First-principles data

| Crystal | Symmetry | System | experimental value | Theory | Result |
|---|---|---|---|---|---|
| hexagonal TiMoS2Te2 | P-6m2, No. 187 | (0001) biaxial strain, ε = +0.75% | - | PBE+D3(BJ) | a-axis length 3.427 Å; lattice constant c 12.36 Å; mass density 6.119 g/cm^3; average nearest-neighbour interatomic distance 2.584 Å; shortest S–X distance (X in the first shell) 2.461 Å; largest S–ligand distance in the first coordination shell 2.461 Å |
| monoclinic Co2V4O13 | C2/m, No. 12 | - | - | PBE+U | a-axis length 11.56 Å; lattice constant b 3.734 Å; lattice constant c 11.22 Å; angle β between the conventional lattice vectors a and c 100.1 degrees |
| GaAl3Sb4 | Pmm2 | - | - | GGA-PBEsol | a-axis length 4.512 Å; lattice constant b 5.854 Å; lattice constant c 8.434 Å; mass density 4.754 g/cm^3; average nearest-neighbour interatomic distance 2.701 Å |
| monoclinic CoNiSi2 | P2_1, No. 4 | uniaxial strain ∥ [100]: -2.4% | - | GGA-PBEsol | a-axis length 4.308 Å; lattice constant b 4.453 Å; lattice constant c 4.460 Å; mass density 6.746 g/cm^3; average nearest-neighbour interatomic distance 2.304 Å; shortest Ni–X distance (X in the first shell) 2.307 Å |
| orthorhombic ordered YSc0.5In0.5N2 | Pmmm, No. 47 | - | - | GGA-PBE | a-axis length 3.390 Å; lattice constant b 4.755 Å; lattice constant c 6.759 Å; mass density 6.000 g/cm^3; average nearest-neighbour interatomic distance 2.356 Å; shortest In–X distance (X in the first shell) 2.377 Å |
| pyrite FeS2 | Pa-3, No. 205 | - | a = 5.4 Å (pyrite, natural mineral, XRD Rietveld), density = 5 g/cm³ (pyrite, specific gravity) | GGA-PBEsol | a-axis length 5.328 Å; mass density 5.268 g/cm^3; average nearest-neighbour interatomic distance 2.191 Å |
| tetragonal CdAs2 | I4_122, No. 98 | (001) biaxial strain, ε = +1% | unstrained CdAs2 (I4122): a = 7.954, c = 4.678 Å, density = 5.8 g/cm³ (directly measured) | r²SCAN | a-axis length 8.134 Å; lattice constant c 4.677 Å; mass density 5.629 g/cm^3; average nearest-neighbour interatomic distance 2.541 Å; shortest As–X distance (X in the first shell) 2.445 Å; largest As–ligand distance in the first coordination shell 2.734 Å |
| tetragonal ordered Ba0.5Sr0.5TiO3 | I4mm, No. 107 | - | - | GGA-PBE | a-axis length 5.604 Å; lattice constant c 8.200 Å; mass density 5.373 g/cm^3; average nearest-neighbour interatomic distance 2.076 Å |